{"compound": "Cd2Mn3PdTi2", "space_group": "No. 69", "method": "r²SCAN", "remark": "doubtful", "average volume per atom [A^3/atom]": 16.6}
{"compound": "CuC4N2H4Cl2", "system": "two-dimensional (2D) nanosheet", "method": "HSE12", "VBM depth below vacuum [eV]": 7.18}
{"compound": "Cu2TaTi3", "space_group": "No. 123", "method": "HSEsol", "remark": "doubtful: this method may have relaxed the cell to another structure than the given one", "average volume per atom [A^3/atom]": 15.2}
{"compound": "cadmium(II) fluoride (CdF2)", "space_group": "No. 136", "system": "(110) surface plane, d_slab = 10.8 Å", "method": "BEEF-vdW", "calculated direct band gap [eV]": 2.730, "experiment": "bulk CdF2 (Fm-3m): smallest direct gap 8.4 eV"}
{"compound": "BrHN2Sr4", "space_group": "No. 166", "system": "substitutional S impurity at the N site (SN), substituted fraction x = 1/8", "method": "PBEsol", "remark": "doubtful: it includes the strain energy of another functional's geometry", "substitutional energy [eV]": -0.85}
{"compound": "Pd8Sn", "space_group": "I4/mmm", "system": "(110) surface, 5.9 Å film", "method": "HSE06", "remark": "doubtful: it includes the strain energy of another functional's geometry", "surface energy σ [J m-2]": 1.43}
{"compound": "CsPdRbSe2(010) slab", "space_group": "No. 44", "system": "d_slab = 15.2 Å", "method": "PBEsol", "calculated direct band gap [eV]": 0.824}
{"compound": "Se5TeTi3", "space_group": "No. 157", "method": "PET-OMat-S (machine-learned potential)", "remark": "doubtful: it includes the strain energy of another functional's geometry", "ΔEf [eV per atom]": -1.04}
{"compound": "BaIn2La3", "space_group": "No. 26", "method": "WC", "near-Fermi-level density of states (DOS, window half-width ≈ 0.4 eV) [states/eV per atom]": 1.133}
{"compound": "Hg2Zn3Se3STe", "space_group": "Pm", "method": "r²SCAN", "average volume per atom [A^3/atom]": 25.9}
{"compound": "C3Ti2Zr", "space_group": "No. 139", "method": "HSE06", "near-Fermi-level density of states (DOS, window half-width ≈ 0.2 eV) [states/eV per atom]": 0.098}
{"compound": "Ag3Co3CuIr", "space_group": "No. 115", "system": "neutral Cu antisite on the Ir site (CuIr), 32-atom supercell, referenced to the pure elements", "method": "PBEsol", "E_form [eV]": -0.79}